DFT results

Q: What does r2SCANh give for In2AlP3 (space group P3m1)?
A: The total magnetic moment per atom is 0.00 μB per atom.

Q: What does rev-vdW-DF2 give for PbSb2B6N6Te (space group P3)?
A: The formation energy is -1.01 eV per atom.

Q: What does r2SCAN+U give for NiGeO3 (space group No. 148)?
A: The formation energy is -1.66 eV per atom.

Measurements on HfO2 (P21/c) find a volume of 11.53 Å³/atom (diffraction).
Task: estimate the DFT (r2SCAN) result for baddeleyite-type hafnia.
Answer: atomic volume 11.5 A^3/atom

Task: estimate the a Pourbaix diagram (r2SCAN, with tabulated energies of ions and oxides) result for La6Ni6P16S (space group I-43m) (pH: 7).
Answer: thermodynamic driving force for aqueous decomposition at pH 7 and a potential of 1.23 V 6.60 eV per atom, fraction of non-O, non-H atoms dissolved or released as gas at pH 7 and 1.23 V 59 % and volume of O-bearing solid corrosion products normalized to the volume of material consumed (pH 7, 1.23 V) 0.9

Q: What does RPBE give for Ag3Li (space group No. 221) (compare: elements)?
A: The Eg (RPBE) is 0.00 eV.

Q: What does r2SCAN+rVV10 give for MgSi2As2Br2 (space group R-3m) (temperature: 300)?
A: The c-axis κ_lat at 300 K from first-principles Boltzmann transport (r²SCAN) is 0.91 W/(m·K).

Task: estimate the r2SCAN+rVV10 result for Ca4O2F6 (space group No. 65).
Answer: total magnetic moment per atom 0.00 μB per atom